Calculated properties

Formula	Symmetry	Case	Method	Result	lab value
NiCo2RuSi8	P2/m	under biaxial strain of -1.2% in the (100) plane	WC	calculated band gap 0.00 eV	-
As3AlB2N6	Amm2	-	r2SCAN	density of states within about 0.4 eV of the Fermi level 0.234 states/eV per atom	-
In2NP	P3m1	+4.5% shear, axes [1-100] and [0001]	PET-MAD-S 1.6 (machine-learned potential)	energy relative to the unstrained cell 3.321 meV/atom; shear stress 1.219 GPa	-
Cu2InAlO4	P2/m	-1.6% biaxial strain in the (001) plane	PBE	electron effective mass 0.53 m_e	-
aluminium phosphate tridymite	P63mc	under biaxial strain of -2.4% in the (0001) plane	PBE	volume 17.4 Å³/atom	unstrained AlPO4 (P3121): volume = 12.86 Å³/atom (diffraction)
Zn2HgCdS4	P3m1	under biaxial strain of +2% in the (0001) plane	PBEsol+D3(BJ)	volume 22.4 Å³/atom	-
calcium selenide	Fm-3m	at the lattice parameters of CaS	r2SCAN	calculated smallest direct gap 3.242 eV	unstrained CaSe (Fm-3m): smallest direct gap = 4.9 eV
t-hafnia	-	-	LDA	electron effective mass 0.77 m_e	-
ZrSiC2	P63mc	-	PET-OMat-S (machine-learned potential)	bulk modulus 162 GPa	-
Al2GaInO6	R3	-	PBE	lattice constant a 5.053 Å; lattice constant c 13.72 Å; density 5.491 g/cm³; mean distance to the nearest neighbour 1.930 Å; shortest distance from Al to its first shell of neighbours 1.883 Å; longest distance from Al to its first shell of neighbours 2.011 Å	-
ZnTi	R-3m	-	PBE	density 5.877 g/cm³; mean distance to the nearest neighbour 2.802 Å; lattice constant a 2.802 Å; lattice constant c 14.12 Å; shortest distance from Zn to another atom 2.802 Å	-
Ga2Al2N3As	P3m1	+1% uniaxial strain along [11-20]	PBE	mean transverse strain -0.212 %	-